Calculated properties

hybrid DFT (HSE06) run on Ga5Sb3Te3 (space group Pmm2) finished: theoretical minimum direct energy gap = 0.775 eV
DFT (r2SCAN) run on lanthanum indium silicide La2InSi2 (space group Immm, no. 71) finished: bulk resistivity at room temperature = 47.6 micro-ohm cm
DFT (r2SCAN) run on KAsS2 (space group P-3m1) finished: conduction-band effective mass = 0.23 m₀
DFT (r2SCAN) run on Y4Ru3In (space group P4/mmm) finished: phonon contribution to the basal-plane electrical resistivity at 300 K = 16.92 micro-ohm cm, c-axis electron-phonon resistivity at 300 K = 11.94 micro-ohm cm, electron-phonon coupling strength λ = 0.246, electron MFP at 300 K = 10.90 nm
PET-OMat-S (machine-learned potential) run on Y-Ir-Al compound YIrAl2 (space group Cmcm, no. 63) (remark: without LO-TO splitting) finished: top zone-centre optical mode = 344 cm⁻¹
rev-vdW-DF2 run on Ti-Hf-Nb-Ru compound Ti2HfNbRu4 (space group P4/mmm, no. 123) finished: formation energy from the elements = -0.62 eV/atom
DFT-PBEsol run on vanadium nickel silicide V2NiSi (space group P4/mmm, no. 123) (remark: doubtful: the cell is unstable against strain in DFT) finished: elastic stiffness constant C11 = 223.5 GPa, elastic stiffness constant C12 = 247.4 GPa, elastic stiffness constant C13 = 166.4 GPa, elastic stiffness constant C33 = 356.5 GPa, elastic stiffness constant C44 = 129.2 GPa
DFT-PBEsol run on Na3LiCl4 (space group Imm2) finished: bulk elastic modulus = 21 GPa
hybrid DFT (HSE06) run on LaRu2GeP (space group I4mm, no. 107) (remark: without LO-TO splitting) finished: top zone-centre optical mode = 364 cm⁻¹
PET-OMAD-S (machine-learned potential) run on scandium hafnium nitride Sc2HfN (space group Immm, no. 71) finished: G_H = 44.58 GPa, polycrystalline Young's modulus (Hill) = 116.2 GPa, polycrystalline Poisson's ratio ν (Hill average) = 0.304, longitudinal sound velocity v_l (polycrystalline) = 4.845 km s⁻¹, polycrystalline transverse sound velocity = 2.572 km s⁻¹, Debye temperature derived from elastic moduli = 330.3 K
hybrid DFT (HSE06) run on lanthanum indium sulfide LaInS2 (space group P63/mmc, no. 194) finished: theoretical electronic band gap = 1.99 eV
vdW-DF run on Sn2OH2 (space group C2/m) finished: formation energy from the elements = -0.35 eV/atom
WC run on strontium manganese germanide SrMnGe (space group P4/nmm, no. 129), -2% strain applied along the [001] axis finished: magnetic moment = 0.72 μ_B/atom
DFT-PBEsol run on delafossite AgAlO2 (space group R-3m, no. 166) (remark: without LO-TO splitting) finished: top zone-centre optical mode = 695 cm⁻¹ [lab value: highest zone-centre phonon 711 cm⁻¹ (3-layer polytype, powder, Raman)]
DFT-PBEsol run on Sn4S2SeTe (space group Cm, no. 8) finished: cell length a = 14.03 Å, cell length b = 4.195 Å, unit cell dimension c = 7.174 Å, mass per unit volume = 5.939 g/cm³, average nearest-neighbor distance ⟨d_NN⟩ = 2.863 Å, lattice angle β of the conventional cell = 99.07 °
DFT (r2SCAN) run on palladium copper germanide Pd3Cu2Ge (space group Cmmm, no. 65) finished: lowest zone-center optical phonon frequency (negative if imaginary) = 85.70 cm⁻¹